DFT results

GeC5Si2 (Cm) (-1% uniaxial strain along [100]) was studied in DFT (PBE), where its volume equals 9.6 Å³/atom. As measured, unstrained Zr (P63/mmc) has a volume of 23.28 Å³/atom (diffraction). Within DFT (PBEsol), alpha-Zr (P63/mmc) (+3% biaxial strain in the (10-10) plane) is found to have a volume of 23.2 Å³/atom. PtLi2P2O7 (Imma) was studied in DFT (PBE), where its volume equals 13.1 Å³/atom. V4ZrN5 (R-3m) was studied in DFT (PBEsol), where its volume equals 9.1 Å³/atom. Within DFT (PBE), ruthenium cobalt nickel silicide (RuCoNiSi6) (P3m1) (-0.75% strain applied along the [0001] axis) is found to have a volume of 13.7 Å³/atom. Within PBE+D3(BJ), VReS3Te (P3m1) is found to have a volume of 17.6 Å³/atom. Within DFT (PBE), Cd2MgSSe2 (Imm2) (-1.2% isotropic strain within the (001) plane) is found to have a volume of 27.1 Å³/atom. Within DFT (PBEsol), defect chalcopyrite Ga2HgSe4 is found to have a volume of 25.3 Å³/atom. zirconium platinum sulfide (ZrPtS4) (P2/m) was studied in PBE+D3(BJ), where its volume equals 19.7 Å³/atom. Zn2SSe (Cm) was studied in Stillinger-Weber (force field), where its volume equals 21.4 Å³/atom. Within DFT (PBE), Sc2InBi3 (P-6m2) is found to have a volume of 29.7 Å³/atom. Within MACE-MPA-0 (machine-learned potential), gallium lutetium oxide (Ga3LuO6) (R3) is found to have a volume of 10.8 Å³/atom. In the lab, CdTe (F-43m) shows a volume of 34.01 Å³/atom (diffraction). Within DFT-LDA, cadmium telluride (CdTe) is found to have a volume of 33.2 Å³/atom. tantalum niobium carbide (Ta2NbC3) (P3) was studied in SevenNet-l3i5 (machine-learned potential), where its volume equals 12.1 Å³/atom. Within SevenNet-l3i5+D3(BJ) (machine-learned potential), YAgF2I2 (R3m) is found to have a volume of 25.6 Å³/atom. In the lab, unstrained As2Te3 (C2/m) shows a volume of 28.47 Å³/atom (diffraction). As2Te3 (C2/m) (+0.8% strain applied along the [100] axis) was studied in PBE+D3(BJ), where its volume equals 27.6 Å³/atom. calcium silver nickel phosphide (CaAgNiP2) (I-4m2) was studied in DFT (PBEsol), where its volume equals 15.9 Å³/atom. Within DFT-LDA, In4N3F3 (C2) is found to have a volume of 13.8 Å³/atom. Zr2NS (R-3m) was studied in DFT (PBEsol), where its volume equals 14.7 Å³/atom. GeSiO4 (Cmmm) (+1.5% isotropic strain within the (001) plane) was studied in PBE+D3, where its volume equals 9.0 Å³/atom. Within DFT (PBE), Ba3Sr2Bi3 (P-4m2) is found to have a volume of 43.7 Å³/atom. Within PET-MAD-S 1.6 (machine-learned potential), the Ru-Rh-Al compound RuRhAl2 (Fm-3m) is found to have a volume of 13.3 Å³/atom. Measurements on unstrained SiC (P3m1) find a volume of 10.35 Å³/atom (diffraction). Within PET-OMat-S (machine-learned potential), 14H-SiC (+1.6% strain applied along the [1-100] axis) is found to have a volume of 10.6 Å³/atom. Ge5Sn (P2/m) (+2.4% isotropic strain within the (001) plane) was studied in SevenNet-l3i5 (machine-learned potential), where its volume equals 26.2 Å³/atom.